Computed values

monoclinic KBaB$_5$O$_9$ [P2$_1$/c, No. 14]
functional: revPBE+D3
unit-cell edge length a: 6.735 Å
lattice constant b: 14.586 Å
lattice parameter c: 8.461 Å
∠(a, c): 104.69 deg

hcp Mg [P63/mmc]
functional: BEEF-vdW
remark: the same as without the splitting, since it has no polar mode
highest phonon frequency as q → 0 including the nonanalytic term: 234 cm^-1

gamma-CuCl
functional: HSE06+D3
E$_{form}$: -0.60 eV atom⁻¹
observed: formation enthalpy = -134.7 kJ/mol (zincblende, 298 K)

marcasite FeTe$_2$
functional: HSEsol
calculated lowest direct bandgap: 1.57 eV

Ti2SnC MAX phase [P63/mmc]
functional: DFT (LDA)
bulk modulus B: 158 GPa
observed: bulk modulus = 152 GPa (MAX phase)

AgAuTe4 [P2/c]
functional: OFR2
unit-cell edge length a: 8.890 Å
lattice constant b: 4.461 Å
lattice parameter c: 10.159 Å
∠(a, c): 124.16 deg
observed: b = 4.478 Å (X-ray structure refinement, on the paper's own axes)

monoclinic Li$_2$In$_2$GeSe$_6$ [Cc, No. 9]
functional: PBE0
volume: 26.6 Å3/atom
observed: volume = 25.68 Å³/atom (296 K, diffraction)

tetragonal LaAgSb$_2$ [P4/nmm, No. 129]
functional: SCAN
unit-cell edge length a: 4.394 Å
lattice parameter c: 10.931 Å
observed: a = 4.391, c = 10.848 Å (tetragonal ZrCuSi2-type, powder XRD)